Calculated properties

Calculations on ScZrGe2As2 (P4mm) with hybrid DFT (HSE06) yield a volume of 18.9 Å³/atom. Calculations on cubic Be3 Cd1 Se4 (P-43m, cubic) with DFT-PBEsol yield a volume of 19.5 Å³/atom. Calculations on CaF2-type cobalt disilicide (+2% (001) biaxial strain) with PET-OMAD-S (machine-learned potential) yield a volume of 12.7 Å³/atom. Measurements on unstrained CoSi2 (Fm-3m) find a volume of 12.87 Å³/atom (diffraction). Calculations on rhombohedral zinc germanium dinitride (R-3m, rhombohedral) with PET-OMat-S (machine-learned potential) yield a volume of 9.9 Å³/atom. Experiment gives ZnGeN2 (Pna21) a volume of 11.40 Å³/atom (diffraction). Calculations on orthorhombic Cd2 S2 Se3 Zn3 (Imm2, orthorhombic) (+0.5% (001) biaxial strain) with r²SCAN+D4 yield a volume of 23.5 Å³/atom. Calculations on trigonal Al2 Au2 Mg1 Sr1 (P-3m1, trigonal) with HSEsol+SOC yield a volume of 21.1 Å³/atom. Calculations on orthorhombic As1 Au1 Na2 (Cmcm, orthorhombic) with PET-MAD-S 1.6 (machine-learned potential) yield a volume of 22.6 Å³/atom. Calculations on cubic BAs (F-43m) (-1.5% uniaxial strain along [001]) with PBEsol+D3 yield a volume of 13.6 Å³/atom. When unstrained BAs (F-43m) is measured, the volume is 13.63 Å³/atom (diffraction). With PET-OMAD-S (machine-learned potential), we obtain for cuprite red copper oxide (P = 4 GPa) a volume of 12.2 Å³/atom. As measured, Cu2O (Pn-3m) at ambient pressure has a volume of 12.97 Å³/atom (diffraction). With DFT (LDA), we obtain for cubic Al2 Cd1 (Fm-3m, cubic) a volume of 20.2 Å³/atom. With DFT (r2SCAN), we obtain for monoclinic In2 Te1 (C2/m, monoclinic) (remark: doubtful) a volume of 30.8 Å³/atom. Calculations on tetragonal Au1 Pt2 Zn3 (P4/mmm, tetragonal) (P = 4.5 GPa) with hybrid DFT (HSE06) yield a volume of 14.5 Å³/atom. Calculations on monoclinic Ag1 Na1 Se4 Y2 (P2/m, monoclinic) (uniaxially strained by -1% along [010]) with DFT-PBEsol yield a volume of 23.7 Å³/atom. Calculations on monoclinic Ba2 O6 Y1 Zr1 (C2/m, monoclinic) (-2.4% (001) biaxial strain) with hybrid DFT (HSE06) yield a volume of 15.4 Å³/atom. With PET-MAD-S 1.6 (machine-learned potential), we obtain for orthorhombic indium(II) sulfide (Pnnm, orthorhombic) (-3% (010) biaxial strain) a volume of 23.5 Å³/atom. When unstrained InS (Pnnm) is measured, the volume is 23.29 Å³/atom (diffraction). Calculations on wurtzite AlN (P63mc) (+2% uniaxial strain along [0001]) with MEAM (force field) yield a volume of 10.5 Å³/atom. Experimentally, unstrained AlN (P63mc) has a volume of 10.43 Å³/atom (diffraction).